crystal	symmetry	system	theory	remark	result	measured
Bi2S2Se	P-3m1	-	PET-OMat-S+D3(BJ) (machine-learned potential)	-	lowest q = 0 optical phonon frequency ν_opt (minus sign if imaginary) -44.40 cm^-1	-
NbReTe4	P-6m2	-	rev-vdW-DF2	-	volume 25.9 Å^3/atom	-
Ga2AlSbAs2	P3m1	-2% uniaxial strain along [11-20]	DFT-PBE	-	cell parameter a 4.183 Å; lattice parameter c 10.28 Å; crystal density 4.736 g cm⁻³; mean nearest-neighbor separation 2.511 Å; distance from antimony to the closest atom in its first coordination shell 2.611 Å; maximum first-shell Sb–neighbour separation r_max 2.681 Å	-
TiW	Cmmm	+1.6% biaxial strain in the (010) plane	DFT-PBE	without LO-TO splitting	top zone-centre optical mode 219 cm^-1	-
SnPbSeTe	P4/mmm	-1.5% uniaxial strain along [001]	DFT (LDA)	-	strain energy 3.183 meV atom⁻¹; stress along the uniaxial loading direction (positive for tension) -2.377 GPa	-
alpha-cristobalite SiO2	P43212	+2% uniaxial strain along [110], other dimensions held	PBE0@PBE	-	computed direct band gap 7.976 eV	unstrained SiO2 (P42/mnm): optical gap 8.75 eV (single crystal, 290 K, optical absorption threshold)
Fe2Co3PtNi6	Pm	-1% biaxial strain in the (010) plane	DFT-PBEsol	-	volume 10.9 Å^3/atom	-
KFeSn3O8	Cm	-	PBE+U	-	E_form -2.02 eV atom⁻¹	-
ZrMoCN	P3m1	-	vdW-DF2	-	D(E) averaged from about 0.2 eV below to about 0.2 eV above EF 0.376 states/eV per atom; average Fermi velocity 3.663 10⁵ m/s	-
TiPBr	P3m1	-0.5% biaxial strain in the (0001) plane	LDA (VWN)	-	computed VBM–CBM gap 1.00 eV	-
TaNb3P4	C2	-3% biaxial strain in the (001) plane	DFT-PBEsol	-	strain energy 44.59 meV atom⁻¹; mean in-plane stress (negative in compression) -16.33 GPa	-
Li2AuBi	F-43m	at 5 GPa	DFT-PBEsol	-	cell parameter a 6.525 Å; crystal density 10.04 g cm⁻³; mean nearest-neighbor separation 2.825 Å; distance from bismuth to the closest atom in its first coordination shell 2.825 Å; maximum first-shell Bi–neighbour separation r_max 2.825 Å; volume change -7.190 %	Li2AuBi (F-43m) at ambient pressure: a = 6.65 Å (diffraction)
Tb2BiO2	I4/mmm	+3% biaxial strain in the (100) plane	DFT-PBE	-	lattice parameter c 14.06 Å; crystal density 8.495 g cm⁻³; mean nearest-neighbor separation 2.531 Å; distance from oxygen to the closest atom in its first coordination shell 2.245 Å; maximum first-shell O–neighbour separation r_max 2.290 Å; strain perpendicular to the (100) plane -2.015 %	unstrained Tb2BiO2 (I4/mmm): c = 13.32 Å (powder)
TaNBr	-	sheet	DFT-PBE	-	mean nearest-neighbor separation 2.292 Å; thickness d from the bottommost to the topmost atom 2.772 Å; cell parameter a 3.302 Å; avg. NN distance at the Ta site (3 neighbors) 2.034 Å	-
ordered Ga0.5Al0.5As0.5Sb0.5	P3m1	-1.6% uniaxial strain along [0001]	DFT (LDA)	-	volume 24.8 Å^3/atom	-
TiCuAl	P3m1	-	DFT-PBE	doubtful	transverse sound velocity vt of the polycrystalline aggregate 2.819 km s⁻¹; Debye characteristic temperature from elastic data 381.6 K	-
CdSnSeTe	P-6m2	-	r2SCAN+D3(BJ)	-	computed VBM–CBM gap 0.00 eV	-
ZrNiAl-type YPdAl	-	-3% biaxial strain in the (11-20) plane	DFT-PBE	-	volume 19.6 Å^3/atom	-
AgCu2Co	P-6m2	-	DFT-PBEsol	without LO-TO splitting	top zone-centre optical mode 265 cm^-1	-
La3Sc	Imm2	-1.2% uniaxial strain along [010]	DFT (LDA)	doubtful: the average over energy may be far from the value at the Fermi level itself, and can even change the other way	D(E) averaged from about 0.2 eV below to about 0.2 eV above EF 1.853 states/eV per atom	-
Eu3Au4Sn4	I-43m	-	PBE+U	-	net magnetic moment μ 1.94 μB/atom	-
PbBi2TiO6	R3	+1% biaxial strain in the (0001) plane	DFT-PBEsol	-	cell parameter a 5.935 Å; lattice parameter c 14.68 Å; crystal density 8.553 g cm⁻³; mean nearest-neighbor separation 2.098 Å; distance from oxygen to the closest atom in its first coordination shell 1.897 Å; maximum first-shell O–neighbour separation r_max 2.666 Å	-
CsLuC2O6	C2/c	at 5 GPa	DFT-PBEsol	doubtful	directionally averaged hole effective mass (harmonic mean) 2.833 m_0	-
CuO	P63/mmc	at 0.5 GPa	DFT (LDA)	doubtful: it relaxed to a cell whose proportions differ from the given one's by over 8%	D(E) averaged from about 0.4 eV below to about 0.4 eV above EF 0.947 states/eV per atom	-